First-principles data

Compound & Symmetry & System & observed & Theory & Remark & Electron band mass [mₑ] \\
\hline
Ga4SeS3 & - & sheet & - & DFT-LDA & - & 0.20 \\
monoclinic Ca3In2N4 & C2/c & - & - & DFT (PBE) & - & 0.16 \\
tetragonal ZnSnO2 & P4mm & - & - & DFT-LDA & - & 0.47 \\
LuSc5Ta2O14 & C2 & - & - & DFT (PBEsol) & doubtful & 1.89 \\
rhombohedral Zn3InGaO6 & R3m & - & Zn3InGaO6 (R-3m): electron mass = 0.2 m_e (Seebeck coefficient against carrier density) & r²SCAN+D3(BJ) & - & 0.22 \\
trigonal PbSi7C8 & P3m1 & - & - & r2SCAN meta-GGA & - & 0.41 \\
Sr2HfTiO6 & P4/mmm & - & - & DFT (PBE) & - & 0.64 \\
Mg2Br3F & - & atomically thin sheet & - & DFT (PBEsol) & - & 0.52 \\
CsRbGe2Cl6 & P4/mmm & - & - & DFT (PBE) & - & 0.14 \\
trigonal YGe2SbTe5 & P3m1 & 1 GPa & - & GLLB-SC & - & 0.27 \\
β-quartz GeO2 & - & - & - & mBJ & - & 0.48 \\
SrAl2HfO6 & I-42m & - & - & r2SCAN meta-GGA & - & 1.13 \\
hexagonal ordered InGa0.5Al0.5O3 & P-6m2 & (11-20) in-plane biaxial strain of +2%, no out-of-plane cell relaxation & - & DFT-LDA & - & 0.22 \\
Sc3GaO6 & R3 & at 12 GPa & - & DFT (PBE) & - & 2.03 \\
Sr2ZrTiO6 & Pmm2 & - & - & rSCAN & - & 1.93 \\
cubic ordered Mg0.5Zn0.5In2O4 & F-43m & - & - & PBE+U & - & 0.21 \\
trigonal YAl7N8 & P3m1 & - & - & MS2 & - & 0.46 \\
rhombohedral Ti2Si3C5 & R3m & +3% (0001) biaxial strain & - & DFT-LDA & doubtful & 0.92 \\
orthorhombic La3Si2N3O4 & Immm & - & - & DFT (PBE) & - & 0.49 \\
monoclinic TaVO5 & Pm & 1.5 GPa & - & DFT (PBEsol) & doubtful & 1.16 \\
trigonal ScGe2SbSe5 & P3m1 & - & - & rVV10 & doubtful & 0.54 \\
Mg2Cd3HgTe6 & Cm & - & - & DFT (PBE) & - & 0.08 \\
orthorhombic ordered Mg0.5Zn0.5O & Pmc21 & -0.8% uniaxial strain parallel to [100] & - & DFT-LDA & - & 0.27 \\
monoclinic ZrO2 & P21/c & - & - & DFT (PBEsol) & - & 1.40 \\
orthorhombic Ba3HfZr2O9 & Cmmm & - & - & DFT (PBE) & - & 0.51 \\
Zn2ZrTiO6 & R3 & - & - & DFT (PBEsol) & - & 0.91 \\
orthorhombic Li2BiSbO4 & Pmma & - & - & r2SCAN meta-GGA & - & 0.29 \\
orthorhombic ordered Hf0.5Zr0.5O2 & P21212 & - & - & LAK & - & 1.63 \\
hexagonal TiSiC2 & P63mc & in the unit cell of HfSiC2 & - & PW91 & - & 0.49 \\
tetragonal SnSi5Ge6 & P-4m2 & - & - & DFT (PBEsol) & doubtful: the gap is so narrow that the bands may be inverted & 0.27 \\
monoclinic LiNbO3 & C2/m & -2.25% (010) biaxial strain & - & DFT (PBE) & doubtful & 1.48 \\
monoclinic Mg4ZnCdO6 & Pm & (001) in-plane biaxial strain of +1%, no out-of-plane cell relaxation & - & DFT (PBEsol) & - & 0.27 \\